Computed values

With PBE+D3(BJ), we obtain for a (1 0 0)-oriented orthorhombic SnSi surface in Pmma (slab thickness 6.3 Å, H-passivated) a theoretical minimum direct energy gap of 1.379 eV. Calculations on the P_N defect (site 3 of 3) in monoclinic Ti6CN5 in P2/m (20% P doping) with DFT (PBE) yield a density of states N(E) averaged over approximately E_F ± 0.4 eV of 0.420 states/eV per atom. Calculations on a sheet of α-PtO2 in P-3m1 (4 layers) with HSE06@PBE yield an EA of 5.11 eV. Calculations on CrB-type nickel monoboride with DFT (PBEsol) yield a V/N of 7.8 Å³ per atom. Measurements on it find a volume of 8.02 Å³/atom (diffraction). Calculations on a (1 1 0)-oriented cubic MgAg surface in Pm-3m (11.4 Å thick film) with revPBE (remark: doubtful) yield a density of states N(E) averaged over approximately E_F ± 0.2 eV of 0.323 states/eV per atom. Calculations on the (11-20) surface of HfGa in P-6m2 (7.8 Å film) with RPBE yield a density of states N(E) averaged over approximately E_F ± 0.2 eV of 0.820 states/eV per atom. With DFT (PBEsol), we obtain for Cs3RbCl4 in Im-3m a direction-averaged hole mass m_h (harmonic mean) of 1.221 m₀, a G_VRH of 11.05 GPa, a modulus of elasticity (Hill average) of 27.77 GPa, a Γ-point frequency of the computational cell's topmost phonon branch of 126.3 cm⁻¹, a formation energy referenced to the Pm-3m phases of RbCl and CsCl of 6.662 meV per atom and a Poisson's ratio (Hill) of 0.256. With DFT (PBEsol), we obtain for Nb substituting for Ta (site 1 of 2) in Ta3Ti2C5 in C2/m (11.1% Nb) a unit cell dimension a of 10.29 angstrom, a cell length b of 3.107 angstrom, a unit-cell edge length c of 7.601 angstrom, an average of the 6 shortest interatomic distances from the doping site of 2.211 angstrom and a relative variation of the volume per atom of -0.012 %. With DFT (PBEsol), we obtain for the (11-20) surface of Ga2NAs in R3m (5.4 Å film) a nearest-neighbor distance averaged over all atoms of 2.041 angstrom, a separation of the film's two opposite outermost atomic planes of 4.531 angstrom and a min. internuclear distance of 1.869 angstrom. With DFT (PBEsol), we obtain for a (001)-oriented slab of tin dioxide (slab thickness of about 8 Å) a unit cell dimension a of 4.735 angstrom, a cell length b of 5.742 angstrom, a nearest-neighbor distance averaged over all atoms of 2.016 angstrom and a geometric thickness (center to center of the outermost atoms) of 7.088 angstrom. With DFT (PBE), we obtain for the (010) surface of NbWSi4 in Cmmm (12.1 Å film) a surface energy per unit area of 2.12 J/m^2. With DFT-LDA, we obtain for a (1 0 1)-oriented tetragonal Zr2Al surface in I4/mcm (4.2 Å thick film) a density of states N(E) averaged over approximately E_F ± 0.2 eV of 1.496 states/eV per atom. With PBEsol+D3(BJ), we obtain for CdI2-type tin diselenide an electron effective mass of 0.30 m₀. Measurements on it find an electron mass of 0.4 m_e (single crystal, effective mass, n-type, uncertainty 0.2). Calculations on a neutral Re vacancy in ReNCl4 in I4 (24-atom cell) with r2SCAN meta-GGA (remark: doubtful) yield a theoretical largest spacing between adjacent energy levels near the Fermi level of 0.592 eV. With PET-OMAD-S (machine-learned potential), we obtain for a (0 1 0)-oriented monoclinic Cd4SSe3 surface in Cm (6.4 Å thick film) a surface energy per unit area of 0.34 J/m^2. With PBE+D3, we obtain for the V_Te^0 defect (site 1 of 6) in a sheet of InSb3Te6 (20-atom simulation cell, with respect to the elemental phases) (remark: doubtful: it includes the strain energy of another functional's geometry) a formation energy of 1.17 eV. Calculations on the Ti_In^0 defect in Ti2InC MAX phase (32 atoms per supercell) with DFT-LDA yield a density of states N(E) averaged over approximately E_F ± 0.4 eV of 0.522 states/eV per atom. Calculations on the Hf_Zr^0 defect in monoclinic HfZr2Ti2N5 in C2/m (30 atoms per supercell) with r2SCAN+SOC yield a density of states N(E) averaged over approximately E_F ± 0.4 eV of 0.364 states/eV per atom. With PBE+D3(BJ), we obtain for a two-dimensional crystal of monoclinic Bi4Sb2Te9 in C2/m (2L) an EA of 4.38 eV. With DFT (PBE), we obtain for hexagonal Mg2SeTe in P-6m2 a Γ-point frequency of the computational cell's topmost phonon branch of 329.5 cm⁻¹. With DFT (PBE), we obtain for α-aluminum sulfide in P61 an enthalpy of formation of -1.08 eV per atom. When Al2S3 (P61) is measured, the formation enthalpy is -172.9 kcal/mol (298 K, combustion microbomb calorimetry). With DFT (PBEsol), we obtain for a (001)-oriented slab of potassium iodide (≈11 Å thick, K → Na substitution at the outermost K sites) an EA of 2.80 eV. With DFT (PBEsol), we obtain for a (1 0 0)-oriented orthorhombic ZrTiSn2 surface in Pmn21 (6.3 Å thick film) a nearest-neighbor distance averaged over all atoms of 2.803 angstrom, a separation of the film's two opposite outermost atomic planes of 4.772 angstrom and a min. internuclear distance of 2.724 angstrom. With DFT (PBEsol), we obtain for PtCoO2 in R-3m (remark: doubtful) a density of states N(E) averaged over approximately E_F ± 0.4 eV of 0.241 states/eV per atom.